formula  symmetry  case  functional  result  experimental value
VIn2KN4  P3_121  (0001) face  r2SCAN  surface energy γ 1.02 J/m^2  -
PtNiFe  Cmcm  -  r2SCAN  formation enthalpy -0.23 eV atom⁻¹  -
FeSb2  Pnnm  -  HSE06  calculated Eg 0.00 eV  band gap = 0.03 eV (single crystal, thermally activated resistivity)
CuHg2Ga  I4/mcm  (100) surface  r2SCAN  surface energy γ 0.41 J/m^2  -
ZnSO4·H2O  C2/c  -  r2SCAN  shear modulus μ 28 GPa; E 73 GPa  -
Sn7Ge24TcTe32  R3m  (10-11) face  r²SCAN+rVV10  surface energy γ 0.37 J/m^2  -
CoGeTeO6  P-42_1m  -  r²SCAN+U  formation enthalpy -1.37 eV atom⁻¹  -
Ti2Fe2Ru2AlSiH  Pmmm  (112) surface  r2SCAN  surface energy γ 1.71 J/m^2  -
RbCuTe  P4/nmm  -  r²SCAN+rVV10  calculated min. direct gap 0.79 eV  -
Sc6Nb2C7  P4332  (100) surface  r2SCAN  surface energy γ 1.41 J/m^2  -
Be17Hf2  R-3m  -  r2SCAN  ρ 4.83 g/cm3; energy relative to competing phases -35 meV/atom; cohesion energy 4.31 eV atom⁻¹; density of states at the Fermi energy 0.16 per eV per atom  density = 4.78 g/cm³ (rhombohedral, X-ray density)
Cs2Ba4CuZn4Ge5Si24  I-4  -  r2SCAN  mean E_vac for a set of vacancies 1.96 eV  -